Calculated properties

Task: estimate the r²SCAN+rVV10 result for Sb2SiS6 (Fdd2).
Answer: magnetization M 0.00 μ_B/atom

Q: What does r²SCAN+rVV10 give for TiTe (titanium(II) telluride) (Pnma, no. 62)?
A: The magnetization M is 0.00 μ_B/atom.

Task: estimate the DFT-r2SCAN result for MnMgCaP<sub>2</sub> (P3m1, no. 156).
Answer: magnetization M 0.00 μ_B/atom

Q: What does DFT-PBEsol give for Pd<sub>5</sub>Te (C2/m, no. 12)?
A: The magnetization M is 0.00 μ_B/atom.

Task: estimate the DFT-r2SCAN result for AuMgYO<sub>3</sub> (P3m1, no. 156).
Answer: magnetization M 0.00 μ_B/atom

Task: estimate the r²SCAN+U result for OsTi<sub>2</sub>LaK<sub>2</sub>O<sub>9</sub> (P-3m1, no. 164).
Answer: magnetization M 0.00 μ_B/atom

Task: estimate the DFT-r2SCAN result for ZnY<sub>2</sub>SrO<sub>5</sub> (Pna2<sub>1</sub>, no. 33).
Answer: magnetization M 0.00 μ_B/atom

Task: estimate the DFT-r2SCAN result for Pd9Te8 (Fm-3m).
Answer: magnetization M 0.00 μ_B/atom

Q: What does DFT-r2SCAN give for Co<sub>3</sub>Mn (Immm, no. 71)?
A: The magnetization M is 2.27 μ_B/atom.
When Co0.75Mn0.25 (alloy, Fm-3m) is measured, the saturation moment per atom is 0.5 μB (magnetisation).

Q: What does r²SCAN+rVV10 give for Na4MgWO6 (C2)?
A: The magnetization M is 0.00 μ_B/atom.

Task: estimate the DFT-r2SCAN result for MgGa2SnO6 (P-1).
Answer: magnetization M 0.00 μ_B/atom

Task: estimate the r²SCAN+U result for VFeCaO<sub>4</sub> (P2<sub>1</sub>/c, no. 14).
Answer: magnetization M 0.00 μ_B/atom

Q: What does DFT-r2SCAN give for Ca3IrO5 (P4/mmm)?
A: The magnetization M is 0.00 μ_B/atom.

Task: estimate the DFT-r2SCAN result for Ba2ThSnO6 (R-3).
Answer: magnetization M 0.00 μ_B/atom

Task: estimate the DFT-r2SCAN result for Al<sub>4</sub>GeC<sub>2</sub> (Cmcm, no. 63).
Answer: magnetization M 0.00 μ_B/atom

Task: estimate the r²SCAN+rVV10 result for La<sub>3</sub>As<sub>4</sub> (P2/c, no. 13).
Answer: magnetization M 0.00 μ_B/atom

Task: estimate the r²SCAN+rVV10 result for BiSb2S5 (C2/m).
Answer: magnetization M 0.00 μ_B/atom

Task: estimate the r²SCAN+rVV10 result for HgBeSe2 (P3121).
Answer: magnetization M 0.00 μ_B/atom

Q: What does DFT-r2SCAN give for Re3FeRu2B6 (P-6m2)?
A: The magnetization M is 0.00 μ_B/atom.

Task: estimate the r²SCAN+U result for MnZn<sub>3</sub>O<sub>4</sub> (P3m1, no. 156).
Answer: magnetization M 0.00 μ_B/atom

Task: estimate the r²SCAN+rVV10 result for HgAu<sub>2</sub>As<sub>2</sub> (C2/m, no. 12).
Answer: magnetization M 0.00 μ_B/atom

Task: estimate the DFT-r2SCAN result for Ag<sub>2</sub>LaBa<sub>2</sub> (Cmmm, no. 65).
Answer: magnetization M 0.00 μ_B/atom

Task: estimate the DFT-r2SCAN result for orthorhombic zinc silicon nitride (Pna2<sub>1</sub>, no. 33).
Answer: magnetization M 0.00 μ_B/atom

Task: estimate the DFT-r2SCAN result for Mg2Bi (P-3m1).
Answer: magnetization M 0.00 μ_B/atom